Simulation summary

formula, space group, case, lab value, theory, remark, average volume per atom [Å³ per atom]
indium gallium aluminum antimonide (In2GaAlSb4), #38, -, -, vdW-DF-C09, -, 32
C6H12N2O4, #2, under an applied pressure of 4 GPa, "C6H12N2O4 (P-1) at ambient pressure: volume 8.17 Å³/atom (120 K, diffraction)", r²SCAN+D3(BJ), doubtful: the cell isn't fully relaxed, 7
magnesium cadmium zinc telluride (Mg2CdZnTe4), #115, -, -, PET-OMat-S+D3(BJ) (machine-learned potential), -, 32
TaCoNiTi intermetallic, #216, -, -, r²SCAN, "doubtful: the cells may be in different spin or electronic states, so their differences needn't come from the stated change", 14